According to LDA (VWN), GeO (germanium monoxide) [#129] (pressure: 0.5 GPa) has a theoretical band gap of 0.83 eV.
At the LDA level, CdZnSiO4 [#74] shows a theoretical band gap of 1.30 eV.
At the HSEsol level, In2O3 (indium oxide) [#115] shows a theoretical band gap of 0.00 eV. Measurements on In2O3 (Ia-3) find a band gap of 2.6 eV (298 K, indirect).
According to PBE, Mg2Sn2HfO8 [#12] has a theoretical band gap of 2.25 eV.
According to r2SCAN, CdMg2Bi2 [P-3m1] has a theoretical band gap of 0.00 eV.
At the HSE06@PBE level, BN (boron nitride) [#187] (+3% biaxial (0001) strain at constant perpendicular cell length) shows a theoretical band gap of 5.46 eV. Experiment gives unstrained BN (P-6m2) an optical gap of 6.04 eV (deep-UV cryogenic micro-photoluminescence of the exciton).
At the HSE06 level, Hf2VN3 [P21/m] shows a theoretical band gap of 0.00 eV.
According to rev-vdW-DF2, HfZrN2 [#12] (R-3m ordering) has a theoretical band gap of 0.00 eV.
At the PBEsol level, Sn4Ge3Si5 [#8] (+2% equibiaxial strain in (100)) shows a theoretical band gap of 0.00 eV.
At the HSE06@PBE level, GeSn2N4 [#160] shows a theoretical band gap of 1.36 eV.
According to HSE06@PBE, InGaO3 [#155] (shear strain of +4.5% between the [0001] and [1-100] directions) (remark: doubtful: the step to a band edge, which was taken from another method's bands, may not hold here) has a theoretical band gap of 2.91 eV. Measurements on unstrained InGaO3 (β-Ga2O3 type, C2/m) find a band gap of 3.3 eV (approximate).
At the AM05 level, KPb2SbF2 [#187] (pressure: 2 GPa) shows a theoretical band gap of 0.00 eV.
At the PBEsol level, MgHgZn3S5 [#160] (cell parameters taken from CdHgZn3S5) shows a theoretical band gap of 0.88 eV.
At the PBEsol level, Ba3Ru2SnO9 [Cmmm] shows a theoretical band gap of 0.00 eV.
According to mBJ, Hf2TiSiO8 [#119] (+2% equibiaxial strain in (001)) has a theoretical band gap of 4.96 eV.
At the HSE06 level, ZnSnO2 [#6] shows a theoretical band gap of 1.06 eV.
According to WC, elpasolite dipotassium sodium hexafluoroaluminate has a theoretical band gap of 7.12 eV.
At the vdW-DF level, Pd2InAl3 [#42] shows a theoretical band gap of 0.00 eV.
According to RPBE, half-Heusler LuNiSb has a theoretical band gap of 0.24 eV.
At the PBE level, TiPtSi2 [#47] (uniaxial [010] strain of -1.2%) shows a theoretical band gap of 0.00 eV.
At the HSE06@PBE level, Mg3Cd3Zn2O8 [#25] shows a theoretical band gap of 2.34 eV.
At the HSE06@PBE level, wurtzite gallium nitride [#186] (+3% biaxial (11-20) strain at constant perpendicular cell length) shows a theoretical band gap of 2.33 eV. In experiments on unstrained GaN (2H, P63mc), the band gap is 3.4 eV.
At the TPSS level, HgZnTe2 [P-4m2] (remark: doubtful: the gap is so narrow that the bands may be crossed or inverted) shows a theoretical band gap of 0.12 eV.
According to PBE0@PBE, Mg4SiGe [#166] (+0.8% equibiaxial strain in (0001)) has a theoretical band gap of 1.14 eV.